First-principles data

r2SCAN gives HfMnH3 (Cmcm) a heat of formation of -0.28 eV atom⁻¹.
PBE gives LiTa2B6 (P6/mmm) a heat of formation of -0.61 eV atom⁻¹.
r2SCAN gives Sc₃MnC₄ (scandium manganese carbide) (Immm, #71) (non-spin-polarized) a heat of formation of -0.48 eV atom⁻¹.
PBEsol predicts that Li₄Mg₃HgAs₄ (lithium magnesium mercury arsenide) (P4̄3m, #215) has a heat of formation of -0.63 eV atom⁻¹.
r2SCAN+rVV10 predicts that NeMoI₃ (P6̄, #174) has a heat of formation of -0.27 eV atom⁻¹.
PBE predicts that PbHfS₃ (lead hafnium sulfide) (Pnma, #62) has a heat of formation of -1.16 eV atom⁻¹.
r2SCAN gives Ta₂TcB₂ (tantalum technetium boride) (P4/mbm, #127) a heat of formation of -0.80 eV atom⁻¹.
r2SCAN+D4 predicts that germanium monophosphide (I4mm, #107) has a heat of formation of 0.09 eV atom⁻¹. In the lab, GeP (C2/m) shows a formation enthalpy of -21 kJ/mol (298.15 K).
PBE gives V₂CrC₃ (vanadium chromium carbide) (P6₃/mmc, #194) a heat of formation of -0.28 eV atom⁻¹.
r2SCAN+U+rVV10 gives Cs2MnF5 (C2) a heat of formation of -3.01 eV atom⁻¹.
r2SCAN+rVV10 predicts that Sr₂GaOsO₆ (strontium gallium osmium oxide) (R3̄m, #166) has a heat of formation of -2.35 eV atom⁻¹.
r2SCAN+rVV10 gives TlCaI3 (Pnma) a heat of formation of -1.40 eV atom⁻¹.
r2SCAN+U gives Na₂VO₃ (sodium vanadium oxide) (Fddd, #70) a heat of formation of -2.22 eV atom⁻¹.
r2SCAN+rVV10 gives Mn₂CrHf₂N₅ (manganese chromium hafnium nitride) (R3m, #160) a heat of formation of -1.25 eV atom⁻¹.
r2SCAN+rVV10 gives Na₃Fe₅O₈ (sodium iron oxide) (P4̄, #81) a heat of formation of -1.66 eV atom⁻¹.
r2SCAN0 predicts that Cs2NaLuCl6 double perovskite (Fm-3m) has a heat of formation of -2.50 eV atom⁻¹. In the lab, it shows a formation enthalpy of -2390 kJ/mol (ideal cryolite (elpasolite), cubic, single crystal, 298 K, solution calorimetry with thermochemical cycle).
r2SCAN gives Sr₂NiRuO₆ (strontium nickel ruthenium oxide) (Fm3̄m, #225) a heat of formation of -2.00 eV atom⁻¹.
r2SCAN gives NaMn₂AsTe (I4mm, #107) a heat of formation of -0.64 eV atom⁻¹.
r2SCAN predicts that orthorhombic perovskite strontium metaplumbate has a heat of formation of -1.93 eV atom⁻¹. In the lab, SrPbO3 (Pnma) shows a formation enthalpy of -949.4 kJ/mol, or -1.968 eV/atom (powder, 298.15 K, isoperibol solution calorimetry in 6M HCl).
r2SCAN gives tetragonal Heusler Rh₂FeSn a heat of formation of -0.38 eV atom⁻¹.
r2SCAN gives NiBe5 (F-43m) (no spin) a heat of formation of -0.24 eV atom⁻¹.
r2SCAN predicts that TiMn₂Co₄Si (titanium manganese cobalt silicide) (P4/mmm, #123) has a heat of formation of -0.41 eV atom⁻¹.
PBE gives Ti₃W₂SiC₄ (P6₃/mmc, #194) (non-spin-polarized) a heat of formation of -0.51 eV atom⁻¹.
r2SCAN gives Tl₂PbTeBr₂ (P3m1, #156) a heat of formation of -0.80 eV atom⁻¹.
r2SCAN predicts that Pd₆GeSiP (P6̄, #174) has a heat of formation of -0.58 eV atom⁻¹.
PBE gives lithium fluoride a heat of formation of -2.94 eV atom⁻¹. In experiments on it, the formation enthalpy is -616 kJ/mol, or -3.192 eV/atom (298 K).
PBEsol predicts that KNaCuAs (potassium sodium copper arsenide) (Pmma, #51) has a heat of formation of -0.29 eV atom⁻¹.
r2SCAN predicts that KInSnTe₄ (potassium indium tin telluride) (I4̄, #82) has a heat of formation of -0.56 eV atom⁻¹.
PBE gives CsV₂Se₄ (cesium vanadium selenide) (P1̄, #2) a heat of formation of -0.89 eV atom⁻¹.
r2SCAN gives rubidium tetrafluoroaluminate (Cmcm, #63) a heat of formation of -3.63 eV atom⁻¹.
PBEsol gives rubidium auride (Pm3̄m, #221) a heat of formation of -0.10 eV atom⁻¹.
r2SCAN gives Hf₅CuSb₂ (hafnium copper antimonide) (I4/mcm, #140) a heat of formation of -0.45 eV atom⁻¹.